LuIn3O6 [#155]; hybrid DFT (HSE06); calculated energy band gap: 3.0 eV
(0001) AlTi2Nb26S48 surface [#162], slab: large; the study of adsorption in BEEF-vdW (on RPBE's structures); standard deviation of the nitrogen adsorption energy over the BEEF-vdW ensemble: 0.21 eV
ZnB6N6 [P-1]; DFT (r2SCAN); volume: 12 Å3/atom
Ti7O6N3 [#162]; DFT (r2SCAN); density ρ: 4.82 g/cm^3; energy relative to the most stable decomposition products: 13 meV/atom; cohesive energy (E_coh): 6.71 eV/atom; N(E_F): 0.42 per eV per atom
CdIn4As4Te [P-3m1]; r²SCAN+rVV10; volume: 30 Å3/atom
CsIr2Al9 [P4/mbm]; DFT (r2SCAN); G-modulus: 19 GPa; modulus of elasticity: 51 GPa
orthorhombic germanium monosulfide [#62]; hybrid DFT (HSE06); calculated energy band gap: 0.5 eV [measured: band gap 1.69 eV (orthorhombic layered, 80 K, optical absorption)]
(11-1) CuGaSi2O6 surface [#15]; DFT (r2SCAN); surface energy γ: 0.7 J/m2
(112) ZrPdSb surface [#62]; DFT (r2SCAN); work function: 4.4 eV
Ac3BC2N [P2/m], (011) surface; DFT (r2SCAN); surface energy γ: 0.8 J/m2
(114) MgCd2ZnTe4 surface [#115]; DFT (r2SCAN); surface energy γ: 0.3 J/m2
NaMn2Si2Te6 [#163]; DFT (r2SCAN); volume: 28 Å3/atom
SrCu2Si [Pmmn], (001) surface; DFT (r2SCAN); work function: 2.4 eV
Nb2Si2AsP [Pmma], (001) surface, slab: large; the study of adsorption in BEEF-vdW (on RPBE's structures); standard deviation of the hydrogen adsorption energy over the BEEF-vdW ensemble: 0.06 eV
α-gallium germanium telluride; the study of doping limits (r²SCAN+rVV10, against HSE06's band edges); Fermi-level limit for hole doping, measured upward from the top of the valence band: -0.92 eV; n-type Fermi-level limit below E_C: 0.03 eV
Sr4LaBiSe4 [#87]; DFT (r2SCAN); G-modulus: 29 GPa; modulus of elasticity: 72 GPa